Simulation summary

GaP (gallium(III) phosphide) was studied in MS2, where its mean atomic volume equals 20.7 Å³ per atom. Measurements on GaP (F-43m) find a volume of 20.24 Å³/atom (diffraction).